Simulation summary

crystal	space group	expt.	functional	remark	result
PbBiPuO6	P-31c	-	r2SCAN	-	conduction-band effective mass parallel to the ab plane 15 m0; c-axis electron effective mass 31 m0
rubidium beryllium borate fluoride	#155	optical gap = 8.18 eV (UV absorption edge), optical gap = 7.75 eV (UV absorption edge)	HSE06	-	calculated direct band gap 7.95 eV; calculated E_g (with SOC) 7.93 eV
Co2PdTe4	#227	-	r2SCAN	-	Co 3d PDOS at E_F (states/eV/Co atom) 0.38; Pd 4d PDOS at E_F (states/eV/Pd atom) 0.26; Te 5s PDOS at E_F (states/eV/Te atom) 0.009; Te 5p PDOS at E_F (states/eV/Te atom) 0.29
C8H9NO6	#7	-	r2SCAN+rVV10	-	hole effective mass along the b axis 2.0 m0; m_h* along a 3.8 m0
Ag3AlZn6	#11	-	r2SCAN	-	electric field gradient V_zz at Al -0.67 ×10²¹ V/m²; asymmetry parameter of the electric field gradient at Al 0.67; Al quadrupolar coupling magnitude 2.37 MHz; highest NQR transition frequency for Al 0.661 MHz
CErN2NdO2	#156	-	r2SCAN	-	conduction-band effective mass parallel to the ab plane 0.67 m0; c-axis electron effective mass 1.3 m0
VIrGe	F-43m	-	r2SCAN	-	calculated energy band gap 0.55 eV
Sc2AgGa3	P3m1	-	r2SCAN	-	single-crystal elastic constant C11 172 GPa; single-crystal elastic constant C12 77.7 GPa; single-crystal elastic constant C13 44.1 GPa; single-crystal elastic constant C33 137 GPa; single-crystal elastic constant C44 65.9 GPa; single-crystal elastic constant C14 -4.7 GPa
C12H10O2PbS2	#14	-	r2SCAN+rVV10	-	incompressibility 27 GPa
half-Heusler MnCoSb	F-43m	-	r2SCAN	-	small-sphere absorption in water over the 400–700 nm range 12 μm²/μm³; small-sphere absorption in water over the 700–1350 nm range 5.9 μm²/μm³
Ho11In6Ge4	I4/mmm	-	r2SCAN	4f levels left out	calculated energy band gap 0.00 eV
CuLiO4Pt	#74	-	HSE06	-	calculated direct band gap 2.08 eV; calculated E_g (with SOC) 1.91 eV